[MS0] cesium nonachlorodibismuthate (No. 150), (10-11) surface, slab thickness = 10.8 Å: computed minimum direct energy gap = 3.429 eV; vs expt.: bulk Cs3Bi2Cl9 (Pnma): smallest direct gap = 4.42 eV (295 K, continuum onset)
[HSEsol] LaBr3, (0001) film, about 11 Å thick, with Cl for the outermost Br: computed minimum direct energy gap = 4.489 eV
[HSE06] HgBeS2 (No. 33), (100) surface, slab thickness = 16.0 Å: computed minimum direct energy gap = 2.699 eV
[HISS] potassium hydrosulfide (No. 160): computed minimum direct energy gap = 4.887 eV
[HSEsol] CsClF6 (No. 148), (11-20) surface, slab thickness = 3.9 Å: computed minimum direct energy gap = 4.103 eV
[PBEsol+D3(BJ)] AgNaC2 (No. 123), (110) surface, slab thickness = 10.5 Å: computed minimum direct energy gap = 2.131 eV
[PBEsol] BiInCsH (No. 156) (remark: doubtful: the gap is so narrow that the bands may be crossed or inverted): computed minimum direct energy gap = 0.067 eV
[HSE06] Ag2SrGeS4 (No. 23), (001) surface, slab thickness = 11.4 Å: computed minimum direct energy gap = 2.083 eV
[sX-LDA] HgSe (Pmn21): computed minimum direct energy gap = 0.532 eV; vs expt.: HgSe (F-43m): band gap = 0.0 eV (zero-gap material)
[HSE06] TlGeF2Br (No. 11), sheet, 3L (remark: doubtful: the cell may not be fully relaxed): computed minimum direct energy gap = 3.387 eV
[HSE06] Zn3Sr2O5 (No. 71), (010) surface, slab thickness = 8.4 Å: computed minimum direct energy gap = 3.072 eV
[HSEsol] PtTeSe4 (No. 2), sheet, 2L: computed minimum direct energy gap = 0.951 eV